Computed values

YLaO3 [P3m1], Ca_Y center, 25% Ca
functional: DFT (PBEsol)
lattice constant a: 3.803 Å
lattice constant c: 5.891 Å
mean distance from the doped site to its 4 nearest neighbours: 2.295 Å
change in volume per atom: 0.816 %

TaNbN2 [P-3m1]
functional: DFT (PBEsol)
lattice constant a: 2.900 Å
lattice constant c: 5.832 Å
density: 11.80 g/cm³
mean distance to the nearest neighbour: 2.211 Å
shortest distance between two atoms: 2.203 Å

Cu2SrAs2 [I4/mmm]
functional: DFT (r2SCAN)
lattice constant a: 4.188 Å
lattice constant c: 10.84 Å
density: 6.370 g/cm³
mean distance to the nearest neighbour: 2.628 Å
shortest distance between two atoms: 2.466 Å
expt.: a = 4.272, c = 10.2 Å (ThCr2Si2-type tetragonal, 300 K, powder XRD)

3C-SiC [F-43m], Sb_Si center, 1 in 27
functional: DFT (LDA)
lattice constant a: 4.362 Å
mean distance from the doped site to its 4 nearest neighbours: 2.056 Å
change in volume per atom: 1.563 %

body-centered cubic W
functional: DFT (PBE)
lattice constant a: 3.183 Å
density: 18.94 g/cm³
mean distance to the nearest neighbour: 2.756 Å
shortest distance between two atoms: 2.756 Å
expt.: a = 3.16 Å (powder, Debye-Scherrer X-ray diffraction), density 19.3 g/cm³ (bulk)

AlTaO4 [Cmmm], Hf substituting for Ta, 1 in 4
functional: DFT (PBEsol)
lattice constant a: 6.428 Å
lattice constant b: 6.505 Å
lattice constant c: 3.003 Å
mean distance from the doped site to its 6 nearest neighbours: 2.052 Å
change in volume per atom: 1.097 %

HfTiO4 [P21212]
functional: DFT (r2SCAN)
lattice constant a: 4.699 Å
lattice constant b: 5.081 Å
lattice constant c: 5.624 Å
density: 7.181 g/cm³
mean distance to the nearest neighbour: 1.956 Å
shortest distance between two atoms: 1.902 Å
expt.: HfTiO4 (Pbcn): density 7.21 g/cm³

Au2AgLiI8 [P-1]
functional: PBE+D3(BJ)
lattice constant a: 4.317 Å
lattice constant b: 7.113 Å
lattice constant c: 12.62 Å

InAl3PAs3 [Cm], Sb substituting for As (site 6 of 6), 1 in 18
functional: DFT (PBE)
lattice constant a: 7.108 Å
lattice constant b: 4.104 Å
lattice constant c: 26.95 Å
mean distance from the doped site to its 4 nearest neighbours: 2.644 Å
change in volume per atom: 1.066 %

WMoTe4 [P-3m1], Bi substituting for Mo, 16.7% Bi
functional: rev-vdW-DF2
lattice constant a: 3.595 Å
lattice constant c: 28.09 Å
mean distance from the doped site to its 6 nearest neighbours: 3.038 Å
change in volume per atom: 3.130 %

GeO2 [P43212]
functional: DFT (PBE)
lattice constant a: 5.078 Å
lattice constant c: 7.313 Å
expt.: a = 4.99, c = 7.06 Å (α-cristobalite type)

Al2CoRu [P4/mmm]
functional: DFT (r2SCAN)
lattice constant a: 2.917 Å
lattice constant c: 5.803 Å